Calculated properties

KRbAl₂Ge₂O₈ [P3, no. 143] by DFT-PBE => cell parameter a 5.356 Å, cell length c 9.142 Å
GST124 [R3m, no. 160], two-dimensional structure, 1 layer by DFT (r2SCAN) (remark: doubtful: it includes the strain energy of another functional's geometry) => E_f -0.08 eV per atom
insoluble anhydrite (calcium sulfate), neutral oxygen vacancy (V_O) (site 2 of 2), 36-atom cell, from the pure elements by DFT (r2SCAN) (remark: doubtful: it includes the strain energy of another functional's geometry) => formation enthalpy 3.30 eV
indium phosphide, (110) surface, 8.4 Å film by HSE06@PBE => calculated electronic band gap 1.79 eV; vs measured: bulk InP (zincblende, F-43m): band gap = 1.42 eV